vdW-DF-cx run on Ca2IrO4 (Cmmm, no. 65) finished: volume = 14.2 Å³/atom [experiment: Ca2IrO4 (P-62m): volume 11.70 Å³/atom (diffraction)]
r2SCAN+SOC run on Sc2SnN (P6_3/mmc, no. 194) finished: volume = 16.9 Å³/atom
DFT (PBEsol) run on Ba2SrSi3O9 (R-3m) finished: volume = 11.5 Å³/atom
SevenNet-l3i5 (machine-learned potential) run on Zr3Rh2PdAlIn2 (Amm2, no. 38) finished: volume = 19.2 Å³/atom
rev-vdW-DF2 run on 1T-TaS2 (P-3m1) finished: volume = 19.1 Å³/atom [experiment: TaS2 (Fmm2): volume 35.06 Å³/atom (diffraction)]
r2SCAN meta-GGA run on potassium hexafluoroarsenate(V) (C2/m, no. 12) finished: volume = 15.0 Å³/atom [experiment: KAsF6 (R-3): volume 14.17 Å³/atom (291 K, diffraction)]
PET-OMat-S (machine-learned potential) run on YRuPbSi (P21/m) finished: volume = 21.3 Å³/atom
r2SCAN+rVV10 run on Sn2Te3 (Pnma, no. 62) finished: volume = 32.8 Å³/atom
DFT (PBEsol) run on Sc6Co3As2P (C2) finished: volume = 16.6 Å³/atom
r2SCAN meta-GGA run on NiZrGeAs (P4/nmm, no. 129) finished: volume = 16.1 Å³/atom
PET-OMat-S (machine-learned potential) run on Ba3SrBi2S (Immm, no. 71) finished: volume = 43.5 Å³/atom
MACE-MPA-0 (machine-learned potential) run on InTiO2 (C2/m, no. 12) finished: volume = 15.3 Å³/atom
HSE06 hybrid DFT run on V6CoRh (Pm-3) finished: volume = 12.6 Å³/atom
optPBE-vdW run on Hg4SeSTe2 (C2) finished: volume = 33.2 Å³/atom
DFT (PBEsol) run on Ti6SnSb2 (P-62m, no. 189) finished: volume = 18.5 Å³/atom
DFT (PBEsol) run on MoWCo4Ni2 (Cmmm, no. 65) finished: volume = 11.3 Å³/atom
PET-MAD-S 1.6 (machine-learned potential) run on MgTaOs2 (P4/mmm) finished: volume = 15.5 Å³/atom
DFT (PBEsol) run on InAlS2 (P-1, no. 2) finished: volume = 23.1 Å³/atom
DFT (PBEsol) run on Co5RhNi5 (P1, no. 1) finished: volume = 10.8 Å³/atom
r2SCAN+D3(BJ) run on NbI3Br (C2/m, no. 12) finished: volume = 34.6 Å³/atom
r2SCAN meta-GGA run on Cs2RbKCd4P4 (C2/m, no. 12) finished: volume = 30.9 Å³/atom
DFT (PBEsol) run on Pb2Mg2As2O8ClF (C2, no. 5) finished: volume = 14.5 Å³/atom
r2SCAN+D3(BJ) run on V3C (Pmmn, no. 59) finished: volume = 11.3 Å³/atom
DFT (PBEsol) run on FeCo3N4 (P-43m, no. 215) finished: volume = 9.2 Å³/atom